Simulation summary

| compound | space group | case | experiment | functional | remark | result |
|---|---|---|---|---|---|---|
| GeHfO6Si | P2 | - | - | GGA-PBE | - | ⟨d⟩ from the Hf site to its 4 NNs 1.939 Å |
| CCaN2 | R-3m | +1% biaxial strain in the (0001) plane, other dimensions held | - | GGA-PBEsol | - | average nearest-neighbour interatomic distance 1.543 Å; minimum first-shell distance around C 1.236 Å; longest center-to-vertex distance in the C coordination polyhedron 1.236 Å |
| TaWSi4 | C2/m | +1.5% uniaxial strain along [100] | - | GGA-PBE | - | density of states N(E) averaged over approximately EF ± 0.2 eV 0.247 states/eV per atom; strain energy 4.187 meV/atom; σ (uniaxial, tension positive) 6.110 GPa |
| CdTe | - | - | band gap = 1.44 eV | PBE0@PBE | - | calculated Eg^dir 1.878 eV |
| Si2WZr | Pmmm | at 6 GPa | - | DFT-LDA | - | density of states N(E) averaged over approximately EF ± 0.2 eV 0.546 states/eV per atom; mean magnitude of the group velocity on the Fermi surface 5.532 10⁵ m/s |
| ordered AlP0.375As0.625 | Cm | Cm order with 54% unlike pairs | - | PET-MAD-S 1.6 (machine-learned potential) | - | V/N 22.0 A^3/atom |
| AgB2NaTe4 | I422 | - | - | GGA-PBE | doubtful | density of states N(E) averaged over approximately EF ± 0.2 eV 0.080 states/eV per atom |
| hexagonal Si2W | P6222 | -3% biaxial strain in the (0001) plane | - | MACE-MPA-0+D3(BJ) (machine-learned potential) | - | strain energy 48.62 meV/atom; direction-averaged in-plane stress σip (positive for tension) -20.50 GPa |
| Bi | P4/nmm | at 4.5 GPa | Bi (phase not stated): band gap = 0.8 eV (monolayer, planar honeycomb bonded to SiC(0001), topologically nontrivial gap) | revPBE | - | calculated energy gap 0.00 eV |
| WCrB8 | C2/m | -4.5% biaxial strain in the (100) plane | - | r²SCAN | - | density of states N(E) averaged over approximately EF ± 0.2 eV 0.087 states/eV per atom |
| ordered Mg0.5Cd0.5HfO3 | Pmn21 | - | - | GGA-PBEsol | doubtful | directional harmonic mean hole mass ⟨1/mh*⟩⁻¹ 1.311 m₀ |
| Mo3Nb2 | C2/m | - | - | GGA-PBEsol | - | density of states N(E) averaged over approximately EF ± 0.2 eV 0.539 states/eV per atom |